Computed values

Formula	Space group	Case	expt.	Functional	Volume [Å^3/atom]
HfSiO4	I41/amd	at 10 GPa	HfSiO4 (I41/amd) at ambient pressure: volume = 10.73 Å³/atom (diffraction)	PBEsol	10.3
CrB-type niobium monoboride	-	ε$_{biax}$ = +4.5% in the (010) plane	unstrained NbB (Cmcm): volume = 11.39 Å³/atom (diffraction)	r2SCAN	12.2
trigonal Cu$_2$CaBaP$_2$	P$\bar{3}$m1	-	-	LDA	19.5
tetragonal Sn$_2$AuZr	P4/mmm	-	-	PBEsol	20.7
monoclinic CoCa$_3$C$_4$	C2/m	-	-	HSE06	15.3
Bi3GaO	Pm-3m	-	-	rMS-RPBEl	24.4
tetragonal La$_2$Sc	I4/mmm	-	-	LDA	29.0
AlInGa2N2As2	Pm	+1.5% biaxial strain in the (001) plane	-	r2SCAN	17.6
ZnMoO4	I41/a	-	ZnMoO4 (P-1): volume = 14.27 Å³/atom (diffraction)	rVV10	11.8
hexagonal RuTiNbC	P$\bar{6}$m2	-	-	optB88-vdW	13.4
YRh2B2	Fddd	-	-	PET-OMAD-S (machine-learned potential)	14.0
In2GaAlP4	Pm	-3% uniaxial strain along [010]	-	HSE06	22.6
cubic SnPt$_2$Y	Fm$\bar{3}$m	-	-	PBEsol	19.0
Pd2NiSn	P4/mmm	-	-	MS-B86bl	14.8
tetragonal Al$_2$ZnMgSr	I$\bar{4}$m2	-	-	PBEsol+D3(BJ)	21.7
TaW	Cmme	-	-	EAM (force field)	16.8
vacancy-ordered double perovskite cesium hexabromohafnate	Fm$\bar{3}$m	-	-	HSE06	38.2
cubic Cd$_3$CaO$_4$	Pm$\bar{3}$m	-	-	vdW-DF3-opt1	13.1
orthorhombic Zn$_2$Li$_2$RbCsO$_4$	C222	-	-	SevenNet-l3i5+D3(BJ) (machine-learned potential)	14.7
SrPt2ZnMg	I-4m2	-	-	LDA	19.5
orthorhombic PbInNb	Cmcm	-	-	HSE06	21.7
trigonal W$_4$S$_3$Se$_5$	P3m1	-	-	HSE06+D3(BJ)	18.1
monoclinic Rb$_2$HOBr	P2$_1$/m	-	-	PBEsol	25.6
monoclinic CdPb$_3$Se$_4$	C2/m	ε$_{biax}$ = -0.75% in the (010) plane	-	LDA	26.2